alpha-BiB3O6 (C2) was studied in r2SCAN+D3 (remark: of the electrons alone, at long wavelengths), where its refractive index equals 1.84 and its optical anisotropy Δn equals 0.164. In the lab, BiB3O6 (C2) shows a refractive index of 1.9518 (at 589 nm, greatest principal value).

KClO4 (Pnma, orthorhombic) was studied in HSE06 (remark: of the electrons alone, at long wavelengths), where its refractive index equals 1.44 and its optical anisotropy Δn equals 0.00291. As measured, it has a refractive index of 1.4724 (at 589 nm, tabulated value at the sodium D line).

fluorite CeO2 was studied in r2SCANh (remark: of the electrons alone, at long wavelengths), where its refractive index equals 2.48 and its optical anisotropy Δn equals 0.000. As measured, CeO2 (Fm-3m) has a refractive index of 2.4.

Within r2SCAN with independent particles and HSE06's gap, at 589 nm, perovskite SmScO3 (geometry: r2SCAN) is found to have a refractive index of 2.05 and an optical anisotropy Δn of 0.0534. In the lab, SmScO3 (Pnma) shows a refractive index of 2.07 (film, ellipsometry at 400 nm).

KTiO(AsO4) (Pna21) was studied in LDA (remark: of the electrons alone, at long wavelengths), where its refractive index equals 1.96 and its optical anisotropy Δn equals 0.140. Experiment gives it a size of the birefringence of 0.0863 (at 1064 nm).

Within PBE+D3, cubic perovskite KMgF3 (remark: of the electrons alone, at long wavelengths) is found to have a refractive index of 1.44 and an optical anisotropy Δn of 0.000. As measured, it has a refractive index of 1.404 (powder, at 589 nm, grain immersion).

alpha-Cr2O3 was studied in HSEsol (remark: of the electrons alone, at long wavelengths), where its refractive index equals 2.32 and its optical anisotropy Δn equals 0.0431. Experiment gives Cr2O3 (R-3c) a refractive index of 2.551 (hexagonal, at 589 nm).

wurtzite GaN (P6_3mc, hexagonal) was studied in r2SCAN0 (remark: of the electrons alone, at long wavelengths), where its refractive index equals 2.21 and its optical anisotropy Δn equals 0.0297. In the lab, it shows a refractive index of 2.6 (at 400 nm).